Simulation summary

Task: estimate the PBEsol result for Mo1 N2 W1 in P-6m2 (+2.4% biaxial strain in (10-10), no Poisson relaxation).
Answer: calculated electronic band gap 0.00 eV

Q: What does r2SCAN give for N6 Nb3 Ta1 V2 in P3m1 ((0001) in-plane biaxial strain of -0.75%)?
A: The εzz (z normal to the (0001) plane) is 0.257 %.

Experiment gives La1 Mn1 O1 Sb1 (P4/nmm) a = 4.247 Å (272 K, neutron powder diffraction).
Q: What does PBE give for La1 Mn1 O1 Sb1 in P4/nmm (remark: not the ground state)?
A: The ρ_calc is 6.490 g/cm3, the avg. NN distance rNN is 2.544 Å, the a-axis lattice constant is 4.211 Å, the unit-cell edge length c is 9.571 Å and the mean distance d_avg of the 8 nearest atoms from the Mn site is 2.830 Å.

Q: What does PBE give for berlinite AlPO4 in P3221 (at 20 GPa)?
A: The relative volume variation is -28.02 %.

Task: estimate the r2SCAN result for K1 Li1 Na4 Sb2 in R-3m.
Answer: effective mass of electrons 0.14 m0

Task: estimate the PBEsol result for Al2 As3 In1 in P3m1.
Answer: ρ_calc 4.429 g/cm3, avg. NN distance rNN 2.481 Å, a-axis lattice constant 4.113 Å, unit-cell edge length c 10.07 Å and mean distance d_avg of the 4 nearest atoms from the As site 2.520 Å

Q: What does mBJ give for layered Li2MnO3 ((001) in-plane biaxial strain of +3%)?
A: The magnetization M is 0.00 μ_B/atom.

Q: What does HSE06@PBE give for a two-dimensional crystal of Bi2 Sr1 Te4?
A: The calculated direct gap Eg,dir is 1.994 eV.

Q: What does r2SCAN give for SnSi7 in Amm2?
A: The ρ_calc is 3.011 g/cm3, the avg. NN distance rNN is 2.381 Å, the a-axis lattice constant is 3.939 Å, the b-axis lattice constant is 7.895 Å, the unit-cell edge length c is 11.18 Å and the mean distance d_avg of the 4 nearest atoms from the Sn site is 2.521 Å.

Q: What does r2SCAN give for In4P3Sb in Amm2 (remark: without LO-TO splitting)?
A: The maximum zone-center phonon frequency (no LO-TO splitting) is 308 cm^-1.

Task: estimate the r2SCAN+D3(BJ) result for NbReS2Se2 in P-6m2 (+2% uniaxial strain along [1-100], other dimensions held).
Answer: avg. NN distance rNN 2.493 Å, minimum distance from Re to its nearest neighbors 2.410 Å and largest Re–ligand distance in the first coordination shell 2.421 Å

Task: estimate the r2SCAN+D3(BJ) result for Ge3N4 in P31c (at 16 GPa).
Answer: calculated electronic band gap 3.61 eV

In experiments on Sn3N4 (γ, spinel, Fd-3m), the density is 7.42 g/cm³.
Task: estimate the PBEsol result for β-Sn3N4 in P63/m.
Answer: ρ_calc 5.933 g/cm3, avg. NN distance rNN 2.026 Å, a-axis lattice constant 8.814 Å, unit-cell edge length c 3.429 Å and mean distance d_avg of the 4 nearest atoms from the Sn site 2.036 Å

Q: What does r2SCAN give for NbP in I41md?
A: The heat of formation is -1.10 eV atom⁻¹.

Q: What does rVV10 give for Ge1 Se2 Sn1 in Pmc21 (-3% uniaxial strain parallel to [100])?
A: The largest Se–ligand distance in the first coordination shell is 2.892 Å and the average strain perpendicular to the loading direction is 1.314 %.

Q: What does PBEsol give for a two-dimensional crystal of Se6 Sn2 Ti1 (uniaxially strained by +3% along a shortest lattice vector, transverse dimensions unchanged) (remark: doubtful: the gap is so narrow that the bands may be crossed or inverted)?
A: The calculated electronic band gap is 0.02 eV.

Task: estimate the LDA result for Mo1 Si6 Ta1 W1 in Cm.
Answer: D(E) averaged from about 0.2 eV below to about 0.2 eV above EF 0.244 states/eV per atom

Q: What does PET-OMat-S (machine-learned potential) give for Cl6 Cs2 Li1 Lu1 in Fm-3m?
A: The average volume per atom is 29.2 Å³ per atom.

Experimentally, unstrained ZrSiO4 (I41/a) has a volume of 9.81 Å³/atom (diffraction).
Q: What does PBE give for reidite (ZrSiO4) ((001) in-plane biaxial strain of -0.5%)?
A: The average volume per atom is 10.0 Å³ per atom.

Q: What does PBEsol give for Sn7Si3 in Imm2 (-2% biaxial strain in the (001) plane)?
A: The average volume per atom is 23.6 Å³ per atom.

Task: estimate the PW91 result for NaLiNb2O6 in R3 (+1.5% biaxial strain in the (0001) plane) (remark: doubtful).
Answer: hole eff. mass (directional harmonic avg.) 3.249 m0

Task: estimate the AM05 result for antifluorite Mg2C.
Answer: average volume per atom 13.3 Å³ per atom

When NaBr (Fm-3m) is measured, the band gap is 7.1 eV.
Q: What does HSE06 give for rock salt NaBr in Fm-3m?
A: The calculated electronic band gap is 5.29 eV.

Q: What does r2SCAN give for Al1 Mg1 Mo4 in C2/m ((001) in-plane biaxial strain of -2.4%)?
A: The calculated electronic band gap is 0.00 eV.

Task: estimate the PBE result for O2 S1 Sn1 Ti1 in P4/mmm.
Answer: ρ_calc 4.980 g/cm3, avg. NN distance rNN 2.231 Å, a-axis lattice constant 3.919 Å, unit-cell edge length c 5.008 Å and mean distance d_avg of the 4 nearest atoms from the Sn site 2.771 Å

Task: estimate the PBE result for Ge1 O6 Si2 in C2 (+1% uniaxial deformation along [010], cell otherwise fixed).
Answer: effective mass of electrons 0.55 m0

Q: What does PBE give for Al1 Ca1 Cu1 Sb2 in P3m1?
A: The D(E) averaged from about 0.2 eV below to about 0.2 eV above EF is 0.100 states/eV per atom.

Q: What does PBE+U give for Hf1 Mn1 O6 Pb2 in P4mm?
A: The a-axis lattice constant is 5.636 Å and the unit-cell edge length c is 4.167 Å.

Task: estimate the MACE-MPA-0 (machine-learned potential) result for B4 Fe2 Ni1 Pd1 in Pm.
Answer: min. optical phonon freq. at Γ (imag. as negative) 134.7 cm^-1

Measurements on N1 Zr1 (Fm-3m) find a volume of 11.99 Å³/atom (diffraction).
Q: What does PET-OMat-S (machine-learned potential) give for N1 Zr1 in P63/mmc (starting from the P63/mmc structure)?
A: The average volume per atom is 12.1 Å³ per atom.

Q: What does WC give for Mn2Ag4GaPb in R-3m (remark: doubtful: it includes the strain energy of another functional's geometry)?
A: The heat of formation is 0.22 eV atom⁻¹.

Q: What does r2SCAN give for Ge1 Mo2 Si5 W1 in Cm (-3.6% uniaxial strain parallel to [010])?
A: The D(E) averaged from about 0.2 eV below to about 0.2 eV above EF is 0.077 states/eV per atom, the E_strain is 26.48 meV per atom and the σ_uniaxial (tensile > 0) is -17.67 GPa.